Computed values

| Compound | Space group | Theory | Result | experiment |
|---|---|---|---|---|
| Fe4ScB2 | Cmmm | r²SCAN | states at the Fermi level per eV per atom of its element (Sc 3d) 0.43; states at the Fermi level per eV per atom of its element (Fe 3d) 0.58; states at the Fermi level per eV per atom of its element (B 2p) 0.22 | - |
| Mn3Ba3N5 | P-1 | HSE | calculated least direct gap 1.15 eV | - |
| PuLi2K2Se4 | C2/m | r²SCAN+rVV10 | band centre from the valence band top (filled shells, Se 4p) -1.51 eV | - |
| Mg2K3Cl6F | I4/mmm | r²SCAN+rVV10 shifted to the HSE06 gap | onset of direct absorption at 1 per μm 6.74 eV; calculated onset above band gap 0.21 eV; onset of direct absorption at 10 per μm 7.48 eV; direct absorption at 589 nm 0.00 per μm; efficiency of an ideal solar cell 0.5 μm thick by direct absorption 0.0 % | - |
| BiInAu4 | Cmcm | r²SCAN | nearest neighbours (Au–In) 2.81 Å; nearest neighbours (Au–Au) 2.82 Å; nearest neighbours (Au–Bi) 2.95 Å | - |
| Ba3SiSe5 | Pnma | r²SCAN+rVV10 | nearest neighbours (Si–Se) 2.24 Å; nearest neighbours (Ba–Se) 3.16 Å | - |
| CuSrSbSe3 | P21/m | r²SCAN+rVV10 | electron density of states mass 0.69 m_e; effective density of conduction states at 300 K 1.4e+19 per cm³; distance to the next conduction band 0.43 eV; hole mass 1.3 m_e; hole density of states mass 4.5 m_e; effective density of valence states at 300 K 2.4e+20 per cm³ | - |
| Tc2NbZr | P4/mmm | r²SCAN | interband ε2 (0.5 eV) 10; interband ε2 (0.75 eV) 18; interband ε2 (1 eV) 25; interband ε2 (1.25 eV) 12; interband ε2 (1.5 eV) 14; interband ε2 (2 eV) 28 | - |
| clinopyroxene MgGeO3 | - | r²SCAN | electron density of states mass 0.38 m_e; effective density of conduction states at 300 K 5.9e+18 per cm³; distance to the next conduction band 2.11 eV; hole mass 2.2 m_e; hole density of states mass 3.2 m_e; effective density of valence states at 300 K 1.4e+20 per cm³ | - |
| Pd2LaCaP2 | P-3m1 | r²SCAN | interband ε2 (0.5 eV) 19; interband ε2 (0.75 eV) 14; interband ε2 (1 eV) 12; interband ε2 (1.25 eV) 7.9; interband ε2 (1.5 eV) 12; interband ε2 (2 eV) 9.5 | - |
| TlZnPdF6 | Imma | r²SCAN | field gradient Vzz (Tl) -6.47 ×10²¹ V/m²; field gradient's asymmetry (Tl) 0.20; field gradient Vzz (Zn) -4.35 ×10²¹ V/m²; field gradient's asymmetry (Zn) 0.29; quadrupole coupling size (Zn) 12.8 MHz; highest NQR line (Zn) 3.79 MHz | - |
| C7H7ClN4 | P21/c | HSE | calculated least direct gap 5.25 eV; calculated band gap with spin-orbit coupling 5.19 eV | - |
| GaMgY2 | P4/mmm | r²SCAN | reflectance (450 nm) 54 %; reflectance (550 nm) 54 %; reflectance (633 nm) 60 %; reflectance (650 nm) 60 % | - |
| CrPdO4 | Cmmm | r²SCAN | elastic constant (C11) 511 GPa; elastic constant (C12) 39.2 GPa; elastic constant (C13) 153 GPa; elastic constant (C22) 489 GPa; elastic constant (C23) 202 GPa; elastic constant (C33) 466 GPa | - |
| YbAg2 | I4/mmm | r²SCAN | nearest neighbours (Ag–Ag) 2.96 Å; nearest neighbours (Yb–Ag) 3.07 Å | - |
| pure-silica chabazite (SiO2) | - | r²SCAN | mean electron mass 0.71 m_e | SiO2 (amorphous): electron mass = 0.5 m_e (film, tunnelling effective mass, thermally grown thin oxide, Fowler-Nordheim tunnelling) |
| Cs2Br5Cl12 | C2/m | r²SCAN+rVV10 shifted to the HSE06 gap | calculated onset above band gap 0.00 eV; onset of direct absorption at 10 per μm 0.79 eV; direct absorption at 589 nm 3.6 per μm; efficiency of an ideal solar cell 0.5 μm thick by direct absorption 19.9 % | - |
| SrPd2GeSi | P4/nmm | r²SCAN | unscreened plasma energy of free electrons 5.07 eV; least unscreened plasma energy over polarisations 3.25 eV; lowest plasmon 13.05 eV; plasmonic quality −ε1/ε2 at 633 nm 1.2; sunlight absorbed by an opaque piece 30 %; daylight through a 10 nm film 42 % | - |
| Fe14GaGe | Cmmm | r²SCAN | site moments (Ga) -0.12 μB; site moments (Ge) -0.11 μB | - |
| MgCo3O6 | C2 | r²SCAN+U | shear modulus 81.6 GPa; Young's modulus 204 GPa; Poisson ratio 0.25; density 5.04 g/cm³; hydrostatic bulk modulus 125 GPa; universal anisotropy index 1.2 | - |
| Ir2HfBa3O9 | P63/mmc | r²SCAN | bulk modulus 155 GPa | - |
| Gd2GeO7C | P-1 | r²SCAN | energy above hull 0.0 meV/atom; cohesive energy 6.30 eV/atom; density 6.26 g/cm³ | - |
| Au3Pd4Mn | I4/mmm | r²SCAN | volume 16 Å³/atom | - |
| Ca3ScHf2As6 | C2/m | r²SCAN | resistivity times mean free path along worst axis 69.2 ×10⁻¹⁶ Ω m² | - |
| CoNi3Al4 | P4/mmm | r²SCAN | states at the Fermi level 0.39 per eV per atom | - |
| fluorite CdF2 | Fm-3m | HSE | calculated least direct gap 5.79 eV; calculated band gap with spin-orbit coupling 5.21 eV | smallest direct gap = 8.4 eV, band gap = 8.0 eV (approximate) |
| ScZrNi2Sn2 | R3m | r²SCAN | electrons per atom (filled shells, Sn 5s) 1.4; band centre from the Fermi level (filled shells, Sn 5s) -7.40 eV; electrons per atom (filled shells, Sn 5p) 3.2; band centre from the Fermi level (filled shells, Sn 5p) -2.22 eV | - |
| AlPtPdNb | P4mm | r²SCAN | quadrupole coupling size (Pd) 40.1 MHz; highest NQR line (Pd) 12.0 MHz; field gradient Vzz (Al) -0.15 ×10²¹ V/m²; field gradient's asymmetry (Al) 0.00; quadrupole coupling size (Al) 0.541 MHz; highest NQR line (Al) 0.162 MHz | - |
| SnZnAu6Sr2 | C2/m | r²SCAN | states at the Fermi level per eV per atom of its element (Sr 4d) 0.34; states at the Fermi level per eV per atom of its element (Au 5d) 0.057; states at the Fermi level per eV per atom of its element (Zn 3d) 0.007; states at the Fermi level per eV per atom of its element (Sn 5s) 0.047; states at the Fermi level per eV per atom of its element (Sn 5p) 0.50 | - |
| GaCoV6 | Pm-3 | r²SCAN | net moment 0.0 μB/atom | - |
| Li2SrPH | Cmcm | r²SCAN | volume 16 Å³/atom | - |
| La6IrZn5 | Cmmm | r²SCAN | wavelength (dip in reflectance) 700 nm; reflectance (dip in reflectance) 57 % | - |